Computed values

## VNiSi (F-43m, no. 216), (110) slab, film thickness 7.7 Å
DFT-PBEsol results
remark: doubtful
density of states within about 0.2 eV of the Fermi energy: 0.575 states/eV per atom

## zinc-blende GaSb (F-43m)
DFT-PBE results
remark: doubtful
arithmetic mean of the Voigt and Reuss shear moduli: 13.76 GPa
Young's modulus (Voigt–Reuss–Hill average): 37.39 GPa
single-crystal elastic constant C11: 65.85 GPa
single-crystal elastic constant C12: 33.18 GPa
single-crystal elastic constant C44: 12.27 GPa
Poisson's ratio ν$_{H}$ in the Hill approximation: 0.359
observed: shear modulus 34.2 GPa (isotropic average of measured elastic constants), Young's modulus 76 GPa (sphalerite), C11 88.5 GPa (ZnS type, single crystal, adiabatic), C12 40.3 GPa (at 298 K, from ultrasonic wave velocities), C44 44.4 GPa, Poisson's ratio 0.248 (isotropic average of measured elastic constants)

## ordered Mg$_{0.5}$Cd$_{0.5}$O (P4/mmm, no. 123), (110) slab, film thickness 9.2 Å
HSE06@PBE results
theoretical bandgap: 1.82 eV

## PdAuAl$_{4}$ (R-3m, no. 166), (11-20) slab, film thickness 4.2 Å
DFT-PBE results
WF: 4.48 eV